hexagonal LaIr<sub>3</sub>Ni<sub>2</sub> in P6/mmm, hexagonal | PBEsol | volume 16 Å³ per atom
orthorhombic Sc<sub>6</sub>Li<sub>2</sub>CdGa<sub>3</sub> in Immm, orthorhombic | r²SCAN+rVV10 (remark: doubtful: it includes the strain energy of another functional's geometry) | energy of mixing from Sc2CdGa and Sc2LiGa in the Fm-3m structure -7.488 meV/atom
triclinic In<sub>5</sub>GaN<sub>2</sub>P<sub>2</sub>As<sub>2</sub> in P1, triclinic | HSE06 | volume 22 Å³ per atom
Rh3Zn2Sb in P-3m1, +1% uniaxial strain along [11-20] | PET-OMat-S (machine-learned potential) | volume 15 Å³ per atom
TiClI3 in P63mc | MACE-MPA-0+D3(BJ) (machine-learned potential) (remark: without LO-TO splitting) | highest zone-center phonon 451 cm⁻¹
LuTaSe4 in P2/c | PET-MAD-S 1.6 (machine-learned potential) | formation energy -1.2 eV per atom
trigonal GaAlAsSb in P3m1, trigonal, at 8 GPa | PBEsol | volume 23 Å³ per atom
Na2TaBiO6 in R3, +0.8% biaxial strain in the (0001) plane | PBEsol | lowest optical phonon at the zone centre (negative if imaginary) 33.38 cm⁻¹ | mean electronic relative permittivity 6.073 | long-wavelength refractive index (mean over directions) 2.464 | birefringence (extraordinary less ordinary index) 0.031
Ge2GaSbSe5 in R3m | r²SCAN+rVV10 | volume 24 Å³ per atom
trigonal SrLaPd<sub>2</sub>Sb<sub>2</sub> in P-3m1, trigonal | PBEsol+U | volume 26 Å³ per atom
BaMgAu2Ga in I-4m2 | PBEsol | density of states within about 0.2 eV of the Fermi level 0.533 states/eV per atom | shear modulus (Hill average) 17.97 GPa | Young's modulus (Hill average) 49.12 GPa | elastic constant C11 83.61 GPa | elastic constant C12 48.02 GPa | elastic constant C13 52.85 GPa
orthorhombic CaCu<sub>2</sub> in Imma, orthorhombic | r2SCAN | phonon-limited resistivity at 300 K 9 μΩ cm
zirconium tin carbide MAX phase | HSE06 | density of states within about 0.2 eV of the Fermi level 0.309 states/eV per atom
orthorhombic MnCuPtAu in Pmmm, orthorhombic, on the lattice of MnIrPtAu | OFR2 | calculated band gap 0.0 eV
AgAu5Cd2 in I4/mmm, on the lattice of AgAu5In2 | PET-MAD-S 1.6 (machine-learned potential) (remark: without LO-TO splitting) | highest zone-center phonon 145 cm⁻¹
tetragonal Sc<sub>2</sub>Te in I4/mmm, tetragonal, +1.5% biaxial strain in the (001) plane | PBEsol | lowest optical phonon at the zone centre (negative if imaginary) 85.28 cm⁻¹
monoclinic SiSn in Cm, monoclinic, at 6 GPa | BEEF-vdW | volume 25 Å³ per atom
cubic ScCu<sub>4</sub>Cd in F-43m, cubic, +1.2% biaxial strain in the (110) plane | PET-MAD-S 1.6 (machine-learned potential) | energy relative to the unstrained cell 2.438 meV/atom | mean in-plane stress, positive in tension 2.295 GPa
rhombohedral BaSrBiI in R3m, rhombohedral | HISS | elastic Debye temperature 141.7 K
rhombohedral YWN<sub>3</sub> in R3c, rhombohedral, -1% uniaxial strain along [11-20] | PBEsol | energy relative to the unstrained cell 0.642 meV/atom | uniaxial stress, positive in tension -1.848 GPa
tetragonal AgAlSnTe<sub>4</sub> in I-4, tetragonal | r2SCAN | lowest optical phonon at the zone centre (negative if imaginary) 42.29 cm⁻¹
cubic manganese hexafluorozirconate in Fm-3m, cubic, -1% biaxial strain in the (001) plane | PBEsol | magnetic moment 0.6 μB per atom
orthorhombic W<sub>3</sub>Ge<sub>4</sub>Si<sub>2</sub> in C222, orthorhombic | r2SCAN | formation energy 0.1 eV per atom
rhombohedral TiMo<sub>4</sub> in R-3m, rhombohedral, on the lattice of CrMo4 | PBEsol (remark: without LO-TO splitting) | highest zone-center phonon 304 cm⁻¹
tetragonal CuGaI<sub>4</sub> in I-4, tetragonal, at 0.5 GPa | CHGNet 0.3.0+D3(BJ) (machine-learned potential) | volume 33 Å³ per atom; vs experiment: CuGaI4 (I-4) at ambient pressure: volume = 35.91 Å³/atom (diffraction)
monoclinic Sn<sub>3</sub>GeO<sub>4</sub> in Pm, monoclinic | rVV10 | lowest optical phonon at the zone centre (negative if imaginary) 23.52 cm⁻¹
orthorhombic BaIn<sub>2</sub> in Imma, orthorhombic, +1.5% biaxial strain in the (001) plane | PBEsol | lowest optical phonon at the zone centre (negative if imaginary) 55.96 cm⁻¹
rhombohedral LaPdCuZn in R3m, rhombohedral, -1.2% biaxial strain in the (11-20) plane | optB88-vdW | density of states within about 0.2 eV of the Fermi level 0.565 states/eV per atom | mean Fermi velocity 5.202 10⁵ m/s | energy relative to the unstrained cell 2.271 meV/atom | mean in-plane stress, positive in tension -1.434 GPa
tetragonal Ti<sub>2</sub>WAl in P4/mmm, tetragonal | PBEsol | density of states within about 0.4 eV of the Fermi level 0.661 states/eV per atom
monoclinic BaAuO<sub>2</sub> in C2/m, monoclinic | r2SCAN | bulk modulus 83 GPa
tetragonal TaAgAl in I4mm, tetragonal | HSE06 | elastic Debye temperature 279.3 K
monoclinic Na<sub>3</sub>Li<sub>2</sub>InO<sub>4</sub> in C2, monoclinic | WC | hole mass (harmonic mean over directions) 1.673 m_e